Simulation summary

Within DFT (r2SCAN), an YPtAu₂(102) slab (Pmmn, No. 59) is found to have a work function of 4.16 eV.
a MnGeO₄(010) slab (Cmmm, No. 65) was studied in HSE06, as a correction to r²SCAN+rVV10, where its ionisation energy by HSE06 equals 8.84 eV and its electron affinity by HSE06 at the most stable face equals 6.31 eV.
Within hybrid DFT (HSE06), CdAl₂SiP₄ (Pmn2₁, No. 31) is found to have a theoretical band gap of 2.42 eV.
LiGdZn₁₄Ge₁₆As₂₄P₈ (P1, No. 1) was studied in DFT (r2SCAN), where its volume equals 22.1 Å³ per atom.
a La₅InSe₄(310) slab (I4/m, No. 87) was studied in r²SCAN+rVV10, where its work function equals 2.88 eV.
ZnZrO₃ (R3c, No. 161) was studied in DFT (r2SCAN), where its hole self-trapping energy equals 0.50 eV and its depth of the self-trapped hole's level equals 1.39 eV.
Within DFT (PBEsol), InAlSiS₄ (I222, No. 23) is found to have a net magnetic moment of 0.00 μB per atom.
Within r²SCAN+U, Ba₈Pd₈O₂₃ (P1̄, No. 2) is found to have a bulk modulus of 72 GPa.
K2TiCl4 (C2/c) was studied in r²SCAN+U (remark: the magnetic order is undecided), where its largest atomic moment equals 1.60 μB, its magnetisation equals 0.00 T and its lead of parallel spins over the best other order equals 0.0 meV per magnetic atom.
The (100) surface of Ra2InPaO6 (P4/mmm) was studied in DFT (r2SCAN), where its surface energy equals 0.98 J/m².
Within DFT (r2SCAN), the (001) surface of KTi2NbN4 (P21/m) is found to have a surface energy of 0.46 J/m².
Within DFT (r2SCAN), CuB₂O₄ (P2₁/c, No. 14) is found to have a bulk modulus of 89 GPa.
Within the study of doping limits (r²SCAN+rVV10, against HSE06's band edges), ordered Sb₂Se₀.₇₅S₂.₂₅ (P1̄, No. 2) is found to have a n-type doping limit below the conduction-band bottom of 0.40 eV and a p-type doping limit above the valence-band top of 0.26 eV.
HfTiIn5 (Cmmm) was studied in DFT (r2SCAN), where its formation energy equals -0.25 eV per atom.
Within r²SCAN+rVV10, CeThO₄ (P3̄m1, No. 164) is found to have a shear modulus of 77 GPa and a Young's modulus of 202 GPa.
InSnNb₂S₄ (P3̄m1, No. 164) (NM calculation) was studied in r²SCAN+rVV10, where its formation energy equals -0.99 eV per atom.
Within DFT (r2SCAN), NaCaP (F-43m) is found to have a formation energy of -1.00 eV per atom.
Within hybrid DFT (HSE06), MnSiO₃ (C2/c, No. 15) is found to have a largest atomic moment of 4.24 μB, a magnetisation of 0.00 T and a lead of parallel spins over the best other order of -23 meV per magnetic atom.
KCr₁₅S₂₄ (P2/m, No. 10) was studied in DFT (r2SCAN) (remark: the magnetic order is undecided), where its largest atomic moment equals 2.76 μB, its magnetisation equals 0.44 T, its size of the spin polarisation at Fermi level equals 100 % and its lead of parallel spins over the best other order equals -3 meV per magnetic atom.
Cd₄Ta₃SbO₁₄ (R3̄m, No. 166) was studied in DFT (r2SCAN), where its shear modulus equals 95 GPa and its Young's modulus equals 242 GPa.
Within DFT (r2SCAN), K4BeP2 (R-3m) is found to have a volume of 32.2 Å³ per atom. When it is measured, the volume is 32.36 Å³/atom (diffraction).
Within BEEF-vdW, on RPBE's structures, a NiAg₆Au₁₇(101) slab (Immm, No. 71) is found to have an adsorption energy of COOH by BEEF-vdW of -0.39 eV, an adsorption energy of COOH less that of HCOO by BEEF-vdW of 0.30 eV and an adsorption energy of HCOO by BEEF-vdW of -0.69 eV.
a TlNbO₃(213̄1) slab (R3m, No. 160) was studied in DFT (r2SCAN), where its surface energy equals 0.58 J/m².
Within DFT (r2SCAN), LiSrBiMoO₆ (P2₁/m, No. 11) is found to have a net magnetic moment of 0.00 μB per atom.